Calculations on CoGeOS (P4/nmm) with LDA (VWN) yield a density of states within about 0.2 eV of the Fermi energy of 0.472 states/eV per atom.
With MS2, we obtain for Pb₃CdSe₄ (P4/mmm) (-4.5% uniaxial strain along [110], other dimensions held) a density of states within about 0.2 eV of the Fermi energy of 0.028 states/eV per atom.
Calculations on In4N2AsSb (P-4m2) (+1.5% uniaxial strain along [100], other dimensions held) with r2SCAN meta-GGA yield a density of states within about 0.2 eV of the Fermi energy of 0.234 states/eV per atom, a strain energy Es of 1.366 meV per atom and a uniaxial stress σ (positive in tension) of 1.506 GPa.
Calculations on FeCo2PtN (P4/mmm) (+2% biaxial strain in the (001) plane, other dimensions held) with DFT (PBEsol) yield a density of states within about 0.2 eV of the Fermi energy of 0.891 states/eV per atom, an electron spin polarization in an energy window around EF of -66.23 %, a maximum local spin moment of 2.604 μ_B, an orbital moment of the most magnetic element of 0.036 μ_B, a strain energy Es of 15.85 meV per atom and an average in-plane stress (tensile positive) of 11.18 GPa.
With r2SCAN meta-GGA, we obtain for ZrFeRh₄ (F4̄3m) a density of states within about 0.2 eV of the Fermi energy of 1.030 states/eV per atom, an electron spin polarization in an energy window around EF of -43.51 % and a maximum local spin moment of 3.478 μ_B.
Calculations on TiNi₃ (Pmmn) with TPSS yield a density of states within about 0.2 eV of the Fermi energy of 0.495 states/eV per atom.
With PBEsol+SOC, we obtain for MnCoSi (I4mm) a density of states within about 0.2 eV of the Fermi energy of 0.632 states/eV per atom, a maximum local spin moment of 1.834 μ_B and a largest single-atom μ_orb (magnitude) of 0.017 μ_B. Experimentally, MnCoSi (Pnma) has an ordered moment of 2.2 μB (for Mn, roughly, in the non-collinear state).
With OFR2, we obtain for PdTa₂Te₅Se (Cm) a density of states within about 0.2 eV of the Fermi energy of 0.226 states/eV per atom.
With r2SCAN meta-GGA, we obtain for Ru₂RhNi₂Ga₅ (R3̄m) (+1% uniaxial strain along [0001]) a density of states within about 0.2 eV of the Fermi energy of 0.388 states/eV per atom, a strain energy Es of 0.839 meV per atom and a uniaxial stress σ (positive in tension) of 2.182 GPa.
With DFT (PBEsol), we obtain for HfNiAl (P6̄2m) (-1.2% uniaxial strain along [1-100]) a density of states within about 0.2 eV of the Fermi energy of 0.461 states/eV per atom and a uniaxial stress σ (positive in tension) of -1.000 GPa.
Calculations on LaLi3Al2 (P6/mmm) (-0.5% uniaxial strain along [11-20]) with sX-LDA (remark: doubtful: the cells may differ in a second way, such as a distortion that only some of them made, so their differences needn't come from the stated change) yield a density of states within about 0.2 eV of the Fermi energy of 0.728 states/eV per atom.
With rSCAN, we obtain for Ga₄NAs₃ (Cm) (at 5 GPa) a density of states within about 0.2 eV of the Fermi energy of 0.025 states/eV per atom.
With MS2, we obtain for VPt (P4/nmm) (on the lattice of VNi) a density of states within about 0.2 eV of the Fermi energy of 0.708 states/eV per atom and a mean carrier speed at the Fermi energy of 3.782 10⁵ m/s.
Calculations on ScPb₂VO₆ (P4/mmm) with DFT (PBEsol) yield a density of states within about 0.2 eV of the Fermi energy of 0.074 states/eV per atom.
Calculations on Ta₃Zr₂Fe₂ (C2/m) (+2.4% biaxial strain in the (001) plane, other dimensions held) with SCAN+rVV10 yield a density of states within about 0.2 eV of the Fermi energy of 0.935 states/eV per atom.
With DFT (PBEsol), we obtain for YNiAl₄Si₂ (R3̄m) a density of states within about 0.2 eV of the Fermi energy of 0.246 states/eV per atom, an arithmetic mean of the Voigt and Reuss shear moduli of 58.20 GPa, an isotropic Young's modulus in the Voigt–Reuss–Hill (VRH) scheme of 145.2 GPa, an elastic stiffness coefficient c11 of 179.7 GPa, an elastic stiffness coefficient c12 of 65.26 GPa and an elastic stiffness coefficient c13 of 52.65 GPa.
Calculations on HfZrN₂ (P6̄m2) (started as P3m1) with revTPSS yield a density of states within about 0.2 eV of the Fermi energy of 0.269 states/eV per atom and a total-energy difference E − E_P6̄m2 of 0.00 meV per atom.
With r2SCAN+SOC, we obtain for BaSrPt₂Sn₆ (Amm2) (remark: doubtful) a density of states within about 0.2 eV of the Fermi energy of 0.377 states/eV per atom.
Calculations on Sr2MnReO6 (Fm-3m) (at 4 GPa) with LAK (remark: doubtful) yield a density of states within about 0.2 eV of the Fermi energy of 0.406 states/eV per atom, an electron spin polarization in an energy window around EF of -28.66 % and a maximum local spin moment of 3.539 μ_B.
Calculations on ScPt₅Sb (P4/mmm) with MS-PBEl yield a density of states within about 0.2 eV of the Fermi energy of 0.173 states/eV per atom.
With DFT-LDA, we obtain for Mg₄Rh₂NiAu (R3̄m) a density of states within about 0.2 eV of the Fermi energy of 0.249 states/eV per atom.
Calculations on Ta₂Au (Fmmm) with WC yield a density of states within about 0.2 eV of the Fermi energy of 0.649 states/eV per atom and a mean carrier speed at the Fermi energy of 5.042 10⁵ m/s.
Calculations on PtBi₂SnO₆ (R3) with optB88-vdW yield a density of states within about 0.2 eV of the Fermi energy of 0.466 states/eV per atom.
With HSE06 hybrid DFT, we obtain for D022 VAl₃ (I4/mmm) a density of states within about 0.2 eV of the Fermi energy of 0.114 states/eV per atom.
Calculations on Cd₃MnS₃Se (P4/mmm) with vdW-DF2 (remark: not the ground state) yield a density of states within about 0.2 eV of the Fermi energy of 0.093 states/eV per atom, an electron spin polarization in an energy window around EF of 69.26 % and a maximum local spin moment of 4.679 μ_B.
Calculations on EuMgBi₂ (I4/mmm) with v2-sregTM (remark: doubtful: the average over energy may be far from the value at the Fermi level itself, and can even change the other way) yield a density of states within about 0.2 eV of the Fermi energy of 1.319 states/eV per atom and an electron spin polarization in an energy window around EF of 90.23 %.
Calculations on BaGeBi₂ (Cmcm) with v2-sregTM (remark: doubtful) yield a density of states within about 0.2 eV of the Fermi energy of 0.390 states/eV per atom.
With r2SCAN meta-GGA, we obtain for Co₂Pt₂Cu (Imm2) a density of states within about 0.2 eV of the Fermi energy of 0.802 states/eV per atom, an electron spin polarization in an energy window around EF of -61.59 % and a maximum local spin moment of 2.020 μ_B.
With rMS-RPBEl, we obtain for Hf₃TiFe₂ (Amm2) a density of states within about 0.2 eV of the Fermi energy of 0.902 states/eV per atom, an electron spin polarization in an energy window around EF of -4.82 % and a maximum local spin moment of 0.637 μ_B.
With vdW-DF2, we obtain for Sc6FeAl2 (P-62m) a density of states within about 0.2 eV of the Fermi energy of 1.311 states/eV per atom.
Calculations on NaGaBi (C2/m) with PBEsol+D3(BJ) yield a density of states within about 0.2 eV of the Fermi energy of 0.112 states/eV per atom.
With rVV10, we obtain for V₅Ir (Cmmm) a density of states within about 0.2 eV of the Fermi energy of 0.833 states/eV per atom.